First-principles data

Calculations on S2Ti (C2/m) (on the lattice of ZrS2) with GW (G₀W₀@r2SCAN) yield a calculated band gap of 1.10 eV. In experiments on S2Ti (P-3m1), the band gap is 0.3 eV (give or take 0.1, an indirect gap, at an unstated temperature, by angle-resolved photoemission, on a nearly stoichiometric sample).

With HSE06 hybrid DFT, we obtain for As3Be2PSn2 (C2) a calculated band gap of 1.36 eV.

Calculations on CaZrBi2 (R-3m) (+2.4% uniaxial strain along [1-100], other dimensions held) with HSE06 hybrid DFT yield a calculated band gap of 0.00 eV.

With HSE06 hybrid DFT, we obtain for S2Se2SnTi (C2) a calculated band gap of 1.50 eV.

Calculations on Ba2CdF6 (P-3m1) with HSE06 hybrid DFT yield a calculated band gap of 7.11 eV.

Calculations on AgVZn2 (P4/mmm) with GGA-PBEsol yield a calculated band gap of 0.00 eV.

With HSE06 hybrid DFT, we obtain for B2GaP2Sb (P3m1) (at 20 GPa) a calculated band gap of 0.35 eV.

With TPSS, we obtain for Co2Si6W (C222) a calculated band gap of 0.00 eV.

With r2SCAN meta-GGA, we obtain for BaFMgSb (P4/nmm) a calculated band gap of 1.56 eV.

With GGA-PBEsol, we obtain for layered LiCoO2 (R-3m) (+1.2% uniaxial strain along [1-100]) a calculated band gap of 0.94 eV.

Calculations on CdSeTe4Zn4 (R3m) (+2.4% biaxial strain in the (10-10) plane, other dimensions held) with HSE06 hybrid DFT yield a calculated band gap of 1.08 eV.

With AK13, we obtain for BaCu2HfS4 (I222) a calculated band gap of 1.90 eV.

Calculations on HgMgO2 (C2/c) with r2SCAN meta-GGA yield a calculated band gap of 2.24 eV.

Calculations on K4InI3Br2 (C2/m) (+1% uniaxial strain along [010]) with DD-r2SCANH yield a calculated band gap of 4.66 eV.

Calculations on ScCoNi2B2 (Cccm) with HSE06 hybrid DFT yield a calculated band gap of 0.00 eV.

Calculations on BiO3Y (R-3) (at 2 GPa) with GGA-PBEsol yield a calculated band gap of 2.45 eV. Measurements on BiO3Y (defective fluorite-type cubic, Fm-3m) find a smallest direct gap of 3.6 eV (film, spectroscopic ellipsometry and optical transmission).

With HSE06 hybrid DFT, we obtain for CdO3Sn (P2_1/m) (-0.75% uniaxial strain along [010]) a calculated band gap of 2.44 eV. Experiment gives unstrained CdO3Sn (Pnma) a band gap of 3.0 eV (powder).

Calculations on orthorhombic perovskite KNbO3 (+1.6% biaxial strain in the (010) plane) with DD-r2SCANH yield a calculated band gap of 4.11 eV.

Calculations on Ag2AlSbTe4 (I-4) with r2SCAN meta-GGA yield a calculated band gap of 0.89 eV.

Calculations on MgS4W (P2/c) (-4.5% biaxial strain in the (100) plane, other dimensions held) with GGA-PBEsol yield a calculated band gap of 0.00 eV.

With HSE06 hybrid DFT, we obtain for Pb4S3Se5 (Cm) (remark: doubtful) a calculated band gap of 0.30 eV.

Calculations on Ga4BSb5 (Imm2) (on the lattice of Al4BSb5) with HSE06 hybrid DFT yield a calculated band gap of 0.56 eV.

Calculations on CuGeTi2 (P4/mmm) (on the lattice of Ti2CuSn) with HSE12s yield a calculated band gap of 0.00 eV.

With HSE06 hybrid DFT, we obtain for CuRhSi2Ti (I-4m2) (on the lattice of ZrRhCuSi2) a calculated band gap of 0.00 eV.